HSEsol gives Cs2NaBiCl6 [Fm-3m] a calculated bandgap energy of 4.61 eV. As measured, Cs2NaBiCl6 (Fm-3m) has an optical gap of 3.42 eV (UV-vis absorption).
r2SCAN+rVV10 gives Sr2Sn [Fm-3m] a ρ_calc of 3.86 g/cm^3, a signed distance to the hull of all other phases (positive above) of 32 meV atom⁻¹ and a cohesive energy Ec of 3.19 eV atom⁻¹. Experiment gives Sr2Sn (NiSiTi type, Pnma) a density of 4.29 g/cm³ (X-ray diffraction).